Within r2SCAN+rVV10, Pd2BiPo (P-6m2) is found to have a density ρ of 11.51 g/cm3, a decomposition energy (negative if stable) of -12 meV atom⁻¹, a cohesive energy (E_coh) of 3.78 eV per atom and a density of states at the Fermi energy of 0.45 per eV per atom.
SnPd7Sm8Sb16 (I-4m2) (ISPIN = 1) was studied in DFT (r2SCAN), where its atomic volume equals 24 Å³/atom.
Zr2Zn3Al (Pmm2) was studied in r2SCAN+rVV10, where its elongation of the equilibrium morphology equals 1, its flatness of the minimum-surface-energy crystal shape equals 1.14, its surface energy weighted by Wulff facet area fractions equals 1.931 J m⁻², its formation energy of a 5 nm nanoparticle equals -0.175 eV per atom and its Wadell sphericity of the Wulff polyhedron equals 0.95.
Within DFT (r2SCAN), Ir2YO6 (P-31m) is found to have an elongation of the equilibrium morphology of 1, a flatness of the minimum-surface-energy crystal shape of 1.466, a surface energy weighted by Wulff facet area fractions of 1.27 J m⁻², a formation energy of a 5 nm nanoparticle of -1.529 eV per atom and a Wadell sphericity of the Wulff polyhedron of 0.92.
The nitrogen interstitial in Sc4SiS3 (I4/mmm) was studied in DFT (r2SCAN), where its binding energy Eb of one inserted N atom equals 0.17 eV, its ΔV on adding one N atom equals 9.7 Å^3 and its net spin moment change of the simulation cell after inserting one nitrogen atom equals 0.00 Bohr magnetons.
Within DFT (r2SCAN), Mg2V2O7 (P-1) is found to have a magnetic moment per atom of 0.0 μ_B/atom.
Ga2AgBa8 (C2/m) was studied in r2SCAN+rVV10, where its density ρ equals 4.73 g/cm3, its decomposition energy (negative if stable) equals 7 meV atom⁻¹, its cohesive energy (E_coh) equals 2.68 eV per atom and its density of states at the Fermi energy equals 0.57 per eV per atom.
PbSnS2 (Pmc21) was studied in the study of doping limits (r2SCAN+rVV10, against HSE06's band edges), where its E_CBM − E_pin for n-type doping equals 0.02 eV and its E_pin(p-type) − E_VBM equals -0.25 eV.
Within a hydrogen-like model (on r2SCAN's band mass), a manganese substitutional on germanium in Ag6GeO8S (I4_1/amd) (remark: a hydrogen-like estimate) is found to have a defect donor level below the conduction band edge of 0.23 eV and a depth of the defect's deepest level from the nearer band edge of 0.23 eV.
Zn on Ga's site in GaNbO4 (C2/m) was studied in the study of a defect (r2SCAN, against HSE06's band edges, with one trapped carrier's self-interaction removed), where its dopant E_form (mid-gap Fermi level) equals 0.88 eV.
Within r2SCAN+rVV10, BePrN (Cmcm) is found to have a density ρ of 5.80 g/cm3, a decomposition energy (negative if stable) of 1 meV atom⁻¹ and a density of states at the Fermi energy of 0.27 per eV per atom.
Within DFT (r2SCAN), a neutral Se vacancy in Ag2CdSiTe2Se2 (C2) (Se-rich) is found to have a ΔEf of 2.0 eV.
Within hybrid DFT (HSE06), MoLa6O12 (R-3) is found to have a formation enthalpy of -3.3 eV per atom.
As2Te3O11 (P-1) was studied in r2SCAN+rVV10, where its shear elastic modulus equals 21 GPa and its Young's modulus (Y) equals 53 GPa.
AgMg2InS4 (Cm) was studied in the study of doping limits (r2SCAN+rVV10, against HSE06's band edges), where its E_CBM − E_pin for n-type doping equals 0.47 eV, its E_pin(p-type) − E_VBM equals 0.40 eV and its larger of the n-type and p-type doping limits equals 0.47 eV.
Bi3Sb (R3m) was studied in r2SCAN+rVV10, where its magnetic moment per atom equals 0.0 μ_B/atom.
Within DFT (r2SCAN), the hydrogen interstitial in ZnNi3La3 (Cmcm) is found to have a binding energy Eb of one inserted H atom of 0.57 eV, a ΔV on adding one H atom of 3.7 Å^3 and a net spin moment change of the simulation cell after inserting one hydrogen atom of 0.00 Bohr magnetons.
Within hybrid DFT (HSE06), IrFeO4 (I4_1md) is found to have a magnetic moment per atom of 0.0 μ_B/atom.
Within r2SCAN+rVV10, Cu3SbS4 (Pmn21) is found to have a compression modulus of 80 GPa.
SnNi7B16O32 (C2) was studied in r2SCAN+U, where its atomic volume equals 8 Å³/atom.
BaCaFeF7 (P21/c) was studied in r2SCAN+U, where its atomic volume equals 14 Å³/atom.
Within DFT (r2SCAN), Y2Ge3O9 (P6_3/m) is found to have a density ρ of 4.43 g/cm3, a decomposition energy (negative if stable) of 103 meV atom⁻¹ and a cohesive energy (E_coh) of 5.78 eV per atom.
The (112) surface of AgCuCdSiTe4 (I-4) was studied in r2SCAN+rVV10, where its E_surf equals 0.6 J m⁻².
Magnéli phase Ti9O17 was studied in r2SCAN+U, where its atomic volume equals 11 Å³/atom. In the lab, it shows a volume of 10.45 Å³/atom (diffraction).